DFT results

Formula  Space group  Case  measured  Theory  Remark  Calculated Eg (direct) [eV]
B2CsNbO6  Pmn21  based on the r2SCAN crystal structure  -  an optimally tuned hybrid with spin-orbit coupling  -  6.01
BaFeSi4O10  P4/ncc  -  -  optB86b-vdW  -  1.24
BaS5Sn2  Pccn  -  -  rVV10  -  1.32
InSb2Se4Br  C2/m  -  band gap 1.35 eV (UV-vis diffuse reflectance)  HSE06+D3  -  1.64
russellite Bi2O6W  -  based on the r2SCAN crystal structure  -  G₀W₀@r2SCAN  -  3.73
CdSb-type AsZn  -  -  -  DFT (LDA)  -  0.68
zinc-blende BP  -  based on the r2SCAN crystal structure  BP (F-43m): smallest direct gap 4.25 eV (film, photo- and electroreflectance)  G₀W₀@r2SCAN  -  4.54
demicheleite-(Cl) (BiClS)  -  -  band gap 1.89 eV (SbSI type)  DFT-HSE06  -  2.86
F4OW  P-1  -  -  revPBE+D3  D3 may have made this false  4.54
CsTa3O6(SeO3)2  P-3m1  on the r2SCAN structure  -  G₀W₀@r2SCAN, plus r2SCAN's shift by spin-orbit coupling  -  4.65
B4K2O7  P-1  -  -  DFT-HSE06  -  6.58
CaAlSiN3  Cc  -  CaAlSiN3 (orthorhombic, Cmc21): band gap 4.91 eV  PBE0  -  5.51
CaMn2O4  Pbcm  -  -  r2SCANh  -  3.13
FePS3  C2/m  on the r2SCAN+rVV10 structure  -  r2SCANh  -  2.11
I6Pb5S2  C2/m  -  optical gap 2.0 eV (approximate value, reflection spectra)  r2SCAN0  -  3.39
As2Cd4I3  Pa-3  geometry from r2SCAN plus rVV10 nonlocal correlation  -  r2SCAN0  -  3.14
Ag2NbP2S8  Pnma  based on the r2SCAN crystal structure  -  CAM-B3LYP  -  5.63
NaInTe2  I4/mcm  on the r2SCAN+rVV10 structure  -  HSE06 with spin-orbit coupling  -  1.52
Ba2CuO6Te  C2/m  -  -  DFT-PBEsol  -  0.67
Ag3CuS2  I41/amd  -  band gap 1.05 eV (room-temperature tetragonal, powder, 300 K, diffuse reflectance)  HSEsol  -  0.90
M'-type O4TaY  -  based on the r2SCAN crystal structure  O4TaY (C2/c): optical gap 5.0 eV (single crystal, absorption edge from Tauc plots of polarized transmittance)  HISS  -  6.96
orthorhombic I  -  geometry from r2SCAN plus rVV10 nonlocal correlation  band gap 1.3 eV  DD-RSH-CAM with spin-orbit coupling  -  1.89
Ga5O12Y3  Ia-3d  based on the r2SCAN crystal structure  band gap 6.6 eV (garnet, 298 K)  PBE0  -  6.07
rock-salt BaS  Fm-3m  -  smallest direct gap 3.94 eV (NaCl type, single crystal, 2 K, direct gap at X point)  B3LYP  -  3.79
GeIn2Na2S6  Cc  -  band gap 3.17 eV (powder, 298 K, UV-vis diffuse reflectance)  DFT-r2SCAN  -  2.81
Ba3Er2P4S16  Pbcn  based on the r2SCAN crystal structure  -  an optimally tuned hybrid  4f levels left out  4.27
Sr2Bi2O5  Pnma  -  -  vdW-DF-cx  -  2.29
As2CuO4  P42/mbc  -  -  PBE+D3  -  0.97
rock-salt PbTe  Fm-3m  on the r2SCAN+rVV10 structure  smallest direct gap 0.32 eV (rocksalt, 300 K)  HISS  -  1.26
CsLaO12P4  P21  based on the r2SCAN crystal structure  -  G₀W₀@r2SCAN  -  9.05
IrSb3  Im-3  on the r2SCAN structure  -  PBE0  -  1.25
tetragonal F2Zn  -  -  band gap 7.0 eV  DFT-HSE06  -  6.16